DFT results

PET-OMat-S (machine-learned potential) run on hexagonal zinc sulfide, +1.2% shear deformation between [11-20] and [1-100] finished: energy relative to the unstrained structure = 0.307 meV atom⁻¹, τ = 0.408 GPa
DFT-PBEsol run on Li6CoMnN4 (space group I222), +1.5% biaxial strain in the (001) plane, other dimensions held (remark: doubtful) finished: density of electronic states g(E) within roughly 0.4 eV on either side of the Fermi level = 0.410 states/eV per atom, energy relative to the unstrained structure = 3.569 meV atom⁻¹, direction-averaged in-plane stress σ_ip (positive for tension) = 4.723 GPa
MACE-MPA-0 (machine-learned potential) run on Cr3SnO8 (space group C2/m, #12) finished: atomic volume = 10.7 Å^3/atom
SevenNet-0 (machine-learned potential) run on Zr2NC (space group R-3m, #166) finished: formation energy from the elements = -1.34 eV atom⁻¹
revPBE run on fcc copper finished: atomic volume = 12.4 Å^3/atom [experiment: volume 11.79 Å³/atom (293 K, diffraction)]
DFT (LDA) run on Mo3Si5C8 (space group P3m1, #156) finished: atomic volume = 11.0 Å^3/atom
revPBE+D3 run on SnGeSi4O12 (space group C2, #5), biaxial ε_∥ = -1%, (001) plane finished: m_e* = 0.69 m₀
DFT-PBE run on B2 AlRu (space group Pm-3m) finished: elastic modulus C44 = 124.3 GPa, Poisson's ratio (Hill) = 0.276, longitudinal sound velocity v_l (polycrystalline) = 6.663 km s⁻¹, polycrystalline transverse sound velocity = 3.706 km s⁻¹, elastic Debye temperature θ_D = 515.4 K [experiment: Poisson's ratio 0.28 (polycrystal, experimental column of Table 8)]
DFT-PBEsol run on ZrTiN2 (space group P4/mmm) finished: density of electronic states g(E) within roughly 0.2 eV on either side of the Fermi level = 0.403 states/eV per atom, average electron speed at the Fermi level = 7.508 10⁵ m/s
DFT-PBE run on Ir2CoNi5Si8 (space group Pm, #6), uniaxial strain ∥ [010]: -1% finished: maximum distance from Co to its first-shell neighbors = 2.856 Å, mean transverse strain ε_trans = 0.418 %
EAM (force field) run on FeCoNi2 (space group F-43m) (remark: without LO-TO splitting) finished: highest phonon wavenumber at q = 0 (without LO–TO splitting) = 276 cm⁻¹
HSE03 run on Bi3SbTe6 (space group R3m, #160), biaxially strained by -1.5% in the (0001) plane, cell otherwise fixed finished: theoretical E_g (direct) = 0.561 eV
PBE+U run on EuFe4Sn2 (space group Pnnm, #58) finished: net magnetization = 0.27 μB per atom
rigid-ion Morse (force field) run on GeSnO4 (space group Cmmm), -1.5% uniaxial strain along [010] finished: atomic volume = 10.5 Å^3/atom
DFT (LDA) run on zinc-blende indium arsenide, +3.6% shear deformation between [001] and [110] finished: ⟨d_NN⟩ = 2.598 Å, shortest As–X distance (X in the first shell) = 2.598 Å, maximum distance from As to its first-shell neighbors = 2.624 Å
DFT-PBE run on TaMo2CrN4 (space group P3m1, #156), under 9 GPa pressure (remark: doubtful) finished: density of electronic states g(E) within roughly 0.2 eV on either side of the Fermi level = 0.383 states/eV per atom
PET-OMat-S (machine-learned potential) run on AuAgPb6 (space group R-3m, #166) finished: formation energy from the elements = 0.06 eV atom⁻¹
HSE06@PBE run on alpha-tin selenide (space group Pnma, #62), +2.4% shear deformation between [001] and [100] (remark: doubtful: the step to a band edge, which was taken from another method's bands, may not hold here) finished: theoretical E_g = 1.24 eV [experiment: unstrained SnSe (orthorhombic, Pnma): band gap 0.9 eV]
MACE-MPA-0 (machine-learned potential) run on Li2Co3TaO8 (space group R-3m, #166) finished: elastic modulus C44 = 37.53 GPa
PET-MAD-S 1.6 (machine-learned potential) run on Sc2CS (space group R3m, #160), at the lattice parameters of Ga2CS (remark: without LO-TO splitting) finished: highest phonon wavenumber at q = 0 (without LO–TO splitting) = 744 cm⁻¹
DFT-r2SCAN run on InLiO (space group P4222) finished: density of electronic states g(E) within roughly 0.4 eV on either side of the Fermi level = 0.281 states/eV per atom
BLYP run on Sr2BiTaO6 (space group P4/mmm, #123) (remark: without LO-TO splitting) finished: highest phonon wavenumber at q = 0 (without LO–TO splitting) = 744 cm⁻¹
DFT-PBEsol run on LaBiAl2O6 (space group P42/mcm, #132) finished: m_e* = 0.46 m₀
DFT-PBEsol run on ZnMn2Se4 (space group Fd-3m, #227) finished: net magnetization = 1.12 μB per atom